First-principles data

We ran GW (G0W0 from PBE) on ordered MgS0.5Se0.5 (space group P-4m2) (+0.8% uniaxial strain along [001]) and found that its calculated smallest direct gap is 4.257 eV.

When ordered Zr0.75Ti0.25O2 (space group Amm2) (at 4 GPa) is calculated with DFT-r2SCAN, the calculated smallest direct gap is 3.316 eV.

We ran PBEsol0 on SnGe2O6 (space group C222) and found that its calculated smallest direct gap is 4.957 eV.

When In6WO12 (space group R-3) is calculated with DFT (LDA), the calculated smallest direct gap is 2.148 eV.

When the potassium tin sulfide K4SnS4 (space group P-43m) is calculated with PBEsol0, the calculated smallest direct gap is 3.574 eV.

When Mg4SeTe3 (space group Pm) is calculated with HSE06@PBE, the calculated smallest direct gap is 2.870 eV.

We ran HSE06@PBE on the cadmium zinc oxide CdZn5O6 (space group P3m1) (+0.5% biaxial strain in the (0001) plane) and found that its calculated smallest direct gap is 1.725 eV.

We ran HSE06@PBE on Hf2Zr3S7Se3 (space group P3m1) and found that its calculated smallest direct gap is 2.052 eV.

We ran SCAN on Hf3SiO8 (space group Immm) and found that its calculated smallest direct gap is 3.306 eV.

We ran GW (G0W0 from PBE) on the potassium tantalum niobium oxide K2TaNbO6 (space group P4/mmm) (at 8 GPa) and found that its calculated smallest direct gap is 3.211 eV.

We ran DFT-PBEsol on Al3InAs2P2 (space group C2) and found that its calculated smallest direct gap is 1.507 eV.

When CdZn5S3Se3 (space group Cm) is calculated with PW91, the calculated smallest direct gap is 1.455 eV.

We ran DFT-r2SCAN on Ga2Au2SeTe3 (space group Fmm2) and found that its calculated smallest direct gap is 0.411 eV.

We ran r2SCAN+D4 on a free-standing 2D crystal of AsSbSe2Te and found that its calculated smallest direct gap is 0.774 eV.

When ordered Mg0.2Zn0.8O (space group R-3m) (+1.12% shear strain between [0001] and [11-20]) is calculated with DFT-PBE, the calculated smallest direct gap is 1.188 eV. Measurements on Mg0.2Zn0.8O (alloy, Fm-3m) find a smallest direct gap of 4.73 eV (film, abstract says band gap).

We ran rSCAN on rock-salt AgCl (space group Fm-3m) and found that its calculated smallest direct gap is 3.688 eV. Measurements on AgCl (Fm-3m) find a smallest direct gap of 5.15 eV.

When the cadmium sulfide CdS (space group P63mc) is calculated with HSE06@PBE, the calculated smallest direct gap is 2.046 eV. Experimentally, CdS (sphalerite, F-43m) has a band gap of 2.42 eV (298 K).

We ran GFN1-xTB (tight binding) on B2NP (space group R3m) and found that its calculated smallest direct gap is 1.303 eV.

When the magnesium cadmium tin oxide MgCdSn2O6 (space group R3) is calculated with DFT-PBEsol, the calculated smallest direct gap is 1.618 eV.

When ScCu2GaO4 (space group P-3m1) is calculated with DFT-r2SCAN, the calculated smallest direct gap is 2.057 eV.

We ran HSE03 on the magnesium tin nitride MgSnN2 (space group P3m1) (-3% biaxial strain in the (0001) plane, other dimensions held) and found that its calculated smallest direct gap is 0.717 eV. Experiment gives unstrained MgSnN2 (alloy, Fm-3m) a band gap of 2.3 eV.

We ran DFT-HSE06 on antiperovskite PbCa3O and found that its calculated smallest direct gap is 0.488 eV.

We ran DFT-PBEsol on the magnesium titanium tin oxide Mg4TiSnO8 (space group F-43m) (+4.5% shear strain between [110] and [001]) and found that its calculated smallest direct gap is 2.785 eV.

We ran GFN1-xTB (tight binding) on MoWS2Se2 (space group P-6m2) (-0.5% biaxial strain in the (0001) plane) (remark: doubtful: it relaxed to a cell whose proportions differ from the given one's by over 8%) and found that its calculated smallest direct gap is 0.572 eV. As measured, MoWS2Se2 (alloy, P63/mmc) has an optical gap of 1.74 eV (nanostructure, UV-Vis absorbance).